Within PBEsol, CoNiAl2 (Pmn21) is found to have a volume of 12.4 Å^3/atom.
vacancy-ordered double perovskite Cs2PtCl6 (-1.5% biaxial strain in the (001) plane) was studied in PBEsol (remark: without LO-TO splitting), where its highest phonon wavenumber at q = 0 (without LO–TO splitting) equals 334 cm^-1. Experimentally, unstrained Cs2PtCl6 (Fm-3m) has a highest zone-centre phonon of 335 cm⁻¹ (powder, Raman).
Within PBEsol+D3(BJ), CuCa2GaSe4 (#121) is found to have a CBM effective mass of 0.18 mₑ.
Within SevenNet-l3i5 (machine-learned potential), SnS (#62) (+2% uniaxial strain along [001], other dimensions held) (remark: without LO-TO splitting) is found to have a highest phonon wavenumber at q = 0 (without LO–TO splitting) of 265 cm^-1.
Within PBE+D3(BJ), WZrS2Te2 (#187) (on the lattice of WMoS2Te2) is found to have a N(E) within ~0.2 eV of EF of 0.582 states/eV per atom.
NaAgO (#216) was studied in PBE+D3(BJ), where its calculated energy gap equals 0.00 eV.
Ga2AlAs3 (#119) (+3% biaxial strain in the (001) plane, other dimensions held) was studied in PBE (remark: doubtful: the gap is so narrow that the bands may be crossed or inverted), where its calculated lowest direct bandgap equals 0.136 eV.
orthorhombic-II ZrO2 was studied in PBEsol (remark: without LO-TO splitting), where its highest phonon wavenumber at q = 0 (without LO–TO splitting) equals 678 cm^-1. In experiments on ZrO2 (monoclinic, P21/c), the highest zone-centre phonon is 757 cm⁻¹ (highest Raman-active mode, Raman spectroscopy).
Within PBE, SnGe4Si (P3m1) (-1.5% biaxial strain in the (11-20) plane) (remark: without LO-TO splitting) is found to have a highest phonon wavenumber at q = 0 (without LO–TO splitting) of 374 cm^-1.
Within PET-OMAD-S (machine-learned potential), GeSe (#194) (remark: doubtful: it includes the strain energy of another functional's geometry) is found to have an E_f of -0.17 eV per atom. Experiment gives GeSe (Pnma) a formation enthalpy of -50.3 kJ/mol (298.15 K, fluorine combustion calorimetry).
Within PBEsol, Ga2AlN2As (#156) is found to have a calculated density of 5.138 g/cm3, an average nearest-neighbor distance of 2.006 Å, an a-axis lattice constant of 3.402 Å, a c-axis length of 8.686 Å and a N-site bond length averaged over the 4 nearest neighbours of 2.013 Å.
Within SevenNet-0 (machine-learned potential), HfSnSi2O8 (#119) is found to have a Hill-averaged shear modulus GH of 91.30 GPa, a Young's modulus (Voigt–Reuss–Hill average) of 238.1 GPa, an elastic constant C11 of 359.3 GPa, an elastic constant C12 of 64.87 GPa, an elastic constant C13 of 142.2 GPa and an elastic constant C33 of 438.0 GPa.
Within PBEsol, ZrTi4N5 (#166) (+2% uniaxial strain along [0001], other dimensions held) is found to have a N(E) within ~0.2 eV of EF of 0.418 states/eV per atom, a strain-induced change in total energy of 5.743 meV atom⁻¹ and a uniaxial stress (tension positive) of 9.555 GPa.
Within LDA, NiCo5Pd2 (#156) (+3% biaxial strain in the (0001) plane) is found to have a volume of 11.7 Å^3/atom.
Ta3NiSi4 (Pm) was studied in MACE-MPA-0 (machine-learned potential), where its Hill-averaged shear modulus GH equals 63.41 GPa and its Young's modulus (Voigt–Reuss–Hill average) equals 172.1 GPa.
Within PBEsol, a 2D sheet of Cr2IBr5 (-2% biaxial strain in its plane) (remark: doubtful) is found to have an ionisation energy of 5.98 eV.